Simulation summary

r2SCAN meta-GGA gives Ag8Au4Ge (space group Pm) a states at the Fermi level per eV per atom of its element (Ag 4d) of 0.041, a states at the Fermi level per eV per atom of its element (Au 5d) of 0.069, a states at the Fermi level per eV per atom of its element (Ge 4s) of 0.079 and a states at the Fermi level per eV per atom of its element (Ge 4p) of 0.49.

r2SCAN meta-GGA predicts that WNb (space group Cmmm, No. 65) has an interband ε2 (3 eV) of 20 and an interband ε2 (5 eV) of 23.

r2SCAN+rVV10 gives silver mercury iodide (space group P-42m, No. 111) a bulk over shear modulus of 3.90, a longitudinal sound speed of 2.09 km/s, a transverse sound speed of 0.92 km/s, a mean sound speed of 1.03 km/s, a Debye temperature of 93 K and a minimum lattice thermal conductivity of 0.20 W/(m K). Experiment gives Ag2HgI4 (I-4) a Debye temperature of 82 K (from elastic constants, longitudinal and transverse sound velocities).

r2SCAN meta-GGA gives AuIrNi (space group P4/nmm, No. 129) a nearest neighbours (Ni–Ir) of 2.57 Å and a nearest neighbours (Ni–Au) of 2.71 Å.

r2SCAN+U gives Sr2LaPuO6 (space group P21/c) a formation energy of -3.34 eV/atom.

r2SCAN meta-GGA gives SnAlHf4 (space group I422, No. 97) a wavelength (dip in reflectance) of 560 nm and a reflectance (dip in reflectance) of 45 %.

r2SCAN meta-GGA gives HfY2CaP4 (space group P2/m, No. 10) a shear modulus of 63.8 GPa, a Young's modulus of 155 GPa, a Poisson ratio of 0.22, a density of 4.97 g/cm³, a hydrostatic bulk modulus of 91.1 GPa and a universal anisotropy index of 0.44.

r2SCAN+rVV10 predicts that LiTl2AgTe2 (space group Ibam) has a formation energy of -0.48 eV/atom.